With r2SCAN, we obtain for Mo₂Cr₂CN₃ (space group P6̄m2) (P6̄m2-ordered, unlike-pair fraction 15%) (remark: doubtful: it includes the strain energy of another functional's geometry) a formation energy of -0.4 eV atom⁻¹. With PBE, we obtain for In₂PSb (space group P3m1) (P3m1-ordered, unlike-pair fraction 50%) an energy difference ΔE with respect to the P3m1 arrangement having 25% dissimilar-atom pairs of 3.830 meV atom⁻¹. With PBE+U, we obtain for Eu₂Cu₃Si₅ (space group Ibam) a largest local magnetic moment (spin contribution) of 6.680 μB. Calculations on GaAlNAs (space group P3m1) (-0.8% (0001) biaxial strain) with PBE yield a density of states N(E) averaged over approximately EF ± 0.2 eV of 0.114 states/eV per atom. With r2SCAN, we obtain for T2-Mo₅B₂Si an atomic volume of 13 Å3/atom. In experiments on it, the volume is 12.46 Å³/atom (diffraction). Calculations on TiNbGe4 (space group F222) with r2SCAN yield a formation energy of -0.4 eV atom⁻¹. Calculations on GaAlO₃ (space group Cm) (-3% (001) biaxial strain) with SevenNet-0+D3(BJ) (machine-learned potential) yield an atomic volume of 10 Å3/atom. Calculations on Rb₄HfPtBr₁₂ (space group P3̄m1) with PBE yield a theoretical band gap Eg of 1.4 eV. With PBE+U, we obtain for Pr₃AlC (space group Pm3̄m) an atomic volume of 27 Å3/atom. With PBE, we obtain for ZrTiO₄ (space group Cmmm) (under uniaxial strain of +1.5% in the [001] direction) an energy difference ΔE with respect to the unstrained lattice of 2.621 meV atom⁻¹ and a uniaxial tensile stress (negative in compression) of 4.810 GPa. Calculations on ZrHfO₄ (space group I4̄m2) with r2SCAN yield an electron band mass of 0.67 m0. With SevenNet-0 (machine-learned potential), we obtain for 3C-SiC (space group F4̄3m) a compression modulus of 206 GPa. When it is measured, the bulk modulus is 210 GPa (β (cubic)).